Simulation summary

We ran HISS on Li2AgIn (F-43m) and found that its volume per atom is 17.8 Å³ per atom. As measured, Li2AgIn (F-43m) has a volume of 17.74 Å³/atom (diffraction). We ran r2SCAN on Nb2AlC (R3m) and found that its volume per atom is 14.5 Å³ per atom. When CuScY (P4/nmm) is calculated with optB88-vdW, the volume per atom is 22.6 Å³ per atom. We ran r2SCAN on Co4ScZn (F-43m) (+4.5% [111] uniaxial strain) and found that its volume per atom is 13.1 Å³ per atom. We ran MS-PBEl on AgAuCs2S4Ti (C222) (under 2 GPa pressure) and found that its volume per atom is 27.0 Å³ per atom. When ordered Hg0.25Zn0.5Cd0.25Te (Pm) is calculated with HSE06, the volume per atom is 32.0 Å³ per atom. We ran r2SCAN+D3(BJ) on S5SnTeZr2 (P1) and found that its volume per atom is 25.1 Å³ per atom. When laitakarite (Bi4Se3) (R-3m) (+1% isotropic strain within the (0001) plane) is calculated with GFN1-xTB (tight binding), the volume per atom is 27.6 Å³ per atom. When unstrained Bi4Se3 (R-3m) is measured, the volume is 30.08 Å³/atom (diffraction). When OSr (P63/mmc) is calculated with PBEsol, the volume per atom is 16.5 Å³ per atom. When OSr (Fm-3m) is measured, the volume is 17.01 Å³/atom (diffraction). We ran rVV10 on As4Cl4SSe3 (Cm) and found that its volume per atom is 24.8 Å³ per atom. When GaBrI2 (C2/m) (at 4.5 GPa) is calculated with r2SCAN+D3(BJ), the volume per atom is 31.7 Å³ per atom. When CdS3Zn2 (Cc) (under 8 GPa pressure) is calculated with BEEF-vdW, the volume per atom is 20.1 Å³ per atom. We ran PET-OMAD-S (machine-learned potential) on Al5GaSb6 (Pmm2) and found that its volume per atom is 29.0 Å³ per atom. We ran r2SCAN+D3(BJ) on AgInSe3Sr (Cmcm) and found that its volume per atom is 24.4 Å³ per atom. When Cd2ScZn (F-43m) is calculated with vdW-DF3-opt2, the volume per atom is 19.0 Å³ per atom. When BiOSbSr4 (I4mm) is calculated with optPBE-vdW, the volume per atom is 31.8 Å³ per atom. We ran r2SCAN on AsClI2MgZn2 (Pm) and found that its volume per atom is 30.2 Å³ per atom. We ran PET-OMat-S+D3(BJ) (machine-learned potential) on S3Ti (P21/m) and found that its volume per atom is 17.6 Å³ per atom. Measurements on it find a volume of 18.12 Å³/atom (293 K, diffraction). When AlC4Ca2 (I4/mmm) is calculated with SevenNet-0 (machine-learned potential), the volume per atom is 14.8 Å³ per atom. When AgBi2CuS2Te2 (C2) is calculated with HSE06, the volume per atom is 30.1 Å³ per atom. When SrMg2AsP (P3m1) (1 + 1 superlattice) is calculated with SOGGA, the volume per atom is 23.5 Å³ per atom. When SiSn (P-6m2) (+1% biaxial strain in the (0001) plane) is calculated with WC, the volume per atom is 27.3 Å³ per atom. We ran r2SCAN on Li2PtSb (F-43m) and found that its volume per atom is 15.7 Å³ per atom. When CoIn5La (P4/mmm) is calculated with LDA, the volume per atom is 22.2 Å³ per atom.